DFT results

hybrid DFT (HSE06) run on In₃AlP₃As (space group Amm2) finished: V/N = 24.9 A^3/atom
PBEsol+U run on CeAgO (space group P4/nmm) finished: D(E) averaged from about 0.2 eV below to about 0.2 eV above EF = 0.216 states/eV per atom, spin polarisation near the Fermi level = 39.02 %, maximum local spin moment = 0.933 μB
r2SCAN+rVV10 run on CdB₂SiO₆ (space group R3̄) finished: computed energy gap = 5.01 eV
DFT (r2SCAN) run on LuPdCuSn (space group F4̄3m) (remark: without LO-TO splitting) finished: maximum zone-center phonon frequency (no LO-TO splitting) = 141 1/cm
GW (G0W0@LDA) run on NOF (space group P212121) finished: computed smallest valence-to-conduction band gap at the same k-point = 5.879 eV
PET-OMat-S (machine-learned potential) run on ZrRuAu₂ (space group P4/mmm) finished: bulk modulus B = 177 GPa
hybrid DFT (HSE06) run on L12 Ni₃In finished: softest optical mode frequency at q = 0 (negative if unstable) = 147.3 1/cm
DFT (r2SCAN) run on CoGe₂ (space group Pnnm) finished: ρ_calc = 7.553 g/cc, avg. NN distance rNN = 2.363 Å, lattice parameter along the a axis = 5.680 Å, b lattice parameter = 5.758 Å, cell length c = 2.746 Å, minimum nearest-neighbour distance for Co = 2.363 Å; vs observed: CoGe2 (face-centered orthorhombic): density 7.5 g/cm³
HISS run on Ag4Al3 (space group Immm), -2% biaxial strain in the (001) plane finished: V/N = 16.2 A^3/atom
hybrid DFT (HSE06) run on RbNaPtC2 (space group P3m1) finished: V/N = 23.5 A^3/atom
DFT-PBEsol run on Zr₂TiHfO₈ (space group Imm2) finished: Hill-averaged shear modulus GH = 98.19 GPa, VRH-averaged elastic modulus E = 255.9 GPa, ν_VRH = 0.303, polycrystalline longitudinal elastic wave velocity vl = 7.503 km s⁻¹, aggregate shear-wave velocity VS = 3.988 km s⁻¹
HSE12s run on Ti₅NbAl₂C₄ (space group P3m1) finished: V/N = 12.5 A^3/atom
DFT (LDA) run on TaGa (space group Cmcm) (remark: doubtful: it includes the strain energy of another functional's geometry) finished: formation energy per atom = -0.23 eV atom⁻¹
DFT (r2SCAN) run on IrRh (space group P4/mmm) finished: bulk resistivity at room temperature = 5.4 μΩ cm
SCAN+rVV10 run on HfSi₂ (space group P6₄22) finished: V/N = 15.8 A^3/atom; vs observed: HfSi2 (Cmcm): volume 16.23 Å³/atom (diffraction)
DFT (r2SCAN) run on Y₂IrRh (space group Fm3̄m) finished: computed energy gap = 0.00 eV
DFT-PBEsol run on PbMg₂HgTe₄ (space group P2/m) finished: V/N = 28.3 A^3/atom
DFT (r2SCAN) run on Mo₃Cu₂Al (space group P4/mmm) finished: V/N = 14.1 A^3/atom
DFT (r2SCAN) run on CsNaHgS₂ (space group I4̄m2) (remark: doubtful) finished: total (electronic + ionic) dielectric constant = 14.5
PET-OMat-S (machine-learned potential) run on Mo2PtCo (space group Pmm2) finished: V/N = 14.2 A^3/atom
rigid-ion Morse (force field) run on ZnGeO3 (space group Amm2), +2% uniaxial strain along [010] finished: strain energy per atom = 3.395 meV/atom, σ_uniaxial (tensile > 0) = 3.903 GPa
r2SCAN+D3(BJ) run on LiHgBr₃ (space group C2/m), (001) in-plane biaxial strain of +1% finished: V/N = 29.3 A^3/atom
DFT (r2SCAN) run on TlSe-type InGaTe₂, +2% biaxial (110) strain at constant perpendicular cell length (remark: without LO-TO splitting) finished: maximum zone-center phonon frequency (no LO-TO splitting) = 220 1/cm
DFT-PBEsol run on BaAu₂SnO₂Se₂ (space group C2) finished: formation energy per atom = -0.93 eV atom⁻¹